DFT results

GdPt [Pnma] by optB88-vdW => volume per atom 22.8 Å³/atom [measured: volume = 22.25 Å³/atom (diffraction)]
dilithium tetrafluoroberyllate [R3̄] by DFT (r2SCAN) => volume per atom 10.7 Å³/atom [measured: volume = 10.82 Å³/atom (diffraction)]
LaIr3 [R-3m] by r²SCANh => volume per atom 18.4 Å³/atom
double perovskite Ba₂EuSbO₆ by r²SCAN0 => volume per atom 15.2 Å³/atom [measured: volume = 15.29 Å³/atom (diffraction)]
LaNi₁₂B₆ [Cmc2₁] by HSEsol => volume per atom 9.8 Å³/atom [measured: volume = 10.37 Å³/atom (diffraction)]
Heusler Mn₂VGa by PBE0 => volume per atom 15.0 Å³/atom [measured: volume = 14.15 Å³/atom (diffraction)]
europium [Im3̄m] by hybrid DFT (HSE06) => volume per atom 49.7 Å³/atom
KV₄O₁₀ [Cmcm] by r²SCAN+U => volume per atom 13.3 Å³/atom [measured: volume = 13.26 Å³/atom (diffraction)]